First-principles data

r²SCAN run on TaTiGeSi3 (space group C2) finished: cell volume per atom = 14.6 A^3/atom
MACE-MPA-0 (machine-learned potential) run on MgInGa4S8 (magnesium indium gallium sulfide) (space group F-43m) finished: cell volume per atom = 20.6 A^3/atom
GGA-PBEsol run on BaSrMgAs2 (barium strontium magnesium arsenide) (space group Cmc21) finished: cell volume per atom = 29.6 A^3/atom
AM05 run on intermetallic ZrPdAuSn (space group F-43m) finished: cell volume per atom = 18.4 A^3/atom
SevenNet-l3i5 (machine-learned potential) run on Rb2KAlF6 (rubidium potassium aluminum fluoride) (space group P-3m1) finished: cell volume per atom = 22.5 A^3/atom
HSE run on BaCaAg2As2 (barium calcium silver arsenide) (space group P-3m1), (11-20) plane strained biaxially by -1% finished: cell volume per atom = 24.7 A^3/atom
GGA-PBEsol run on TiSi3C4 (space group R3m) finished: cell volume per atom = 10.9 A^3/atom
vdW-DF3-opt2 run on CaLaS2 (calcium lanthanum sulfide) (space group P4/mmm) finished: cell volume per atom = 24.0 A^3/atom
LDA run on intermetallic CdZrAg (space group P63/mmc) finished: cell volume per atom = 18.5 A^3/atom
GGA-PBEsol run on SrCaCu2Si2 (strontium calcium copper silicide) (space group P4mm) finished: cell volume per atom = 19.9 A^3/atom
PET-OMat-S (machine-learned potential) run on AuGaSe2 (gold gallium selenide) (space group I-42d) finished: cell volume per atom = 25.6 A^3/atom
GGA-PBEsol run on L12 NbRh3, (110) plane strained biaxially by +1.5% finished: cell volume per atom = 14.5 A^3/atom; vs measured: unstrained NbRh3 (Pm-3m): volume 14.43 Å³/atom (diffraction)
r²SCAN run on FrAlO2 (francium aluminum oxide) (space group Fd-3m) finished: cell volume per atom = 17.2 A^3/atom
GGA-PBEsol run on Hf3SnO8 (hafnium tin oxide) (space group I-42m), (001) plane strained biaxially by +2.4% finished: cell volume per atom = 11.5 A^3/atom
rev-vdW-DF2 run on Ta3C2 (space group P-3m1) finished: cell volume per atom = 12.7 A^3/atom
GGA-PBEsol run on RbNaS (rubidium sodium sulfide) (space group P4/nmm) finished: cell volume per atom = 27.2 A^3/atom; vs measured: volume 27.78 Å³/atom (diffraction)
PET-OMat-S (machine-learned potential) run on intermetallic Nb2Zn (space group I4/mmm) finished: cell volume per atom = 17.2 A^3/atom
PET-OMAD-S (machine-learned potential) run on intermetallic NbCo2Cu (space group Fm-3m), (001) plane strained biaxially by -0.75% finished: cell volume per atom = 12.1 A^3/atom
AM05 run on Ga5PAs3Sb (space group R3m) finished: cell volume per atom = 23.9 A^3/atom
MS0 run on Sr2Lu2AgAuS6 (space group Amm2) finished: cell volume per atom = 22.3 A^3/atom
r2SCAN+D3(BJ) run on KNaCu2Se2 (potassium sodium copper selenide) (space group P-3m1) finished: cell volume per atom = 21.2 A^3/atom
LAK run on wurtzite InAs (space group P63mc), +0.8% uniaxial strain parallel to [0001] finished: cell volume per atom = 30.2 A^3/atom; vs measured: unstrained InAs (F-43m): volume 27.79 Å³/atom (diffraction)
HSE12s run on Ti2FeIr2PdAl2 (space group P-4m2), (001) plane strained biaxially by -2% (remark: doubtful) finished: cell volume per atom = 14.0 A^3/atom
BLYP run on zinc blende BP, (110) plane strained biaxially by -3% finished: cell volume per atom = 11.6 A^3/atom; vs measured: unstrained BP (F-43m): volume 11.68 Å³/atom (diffraction)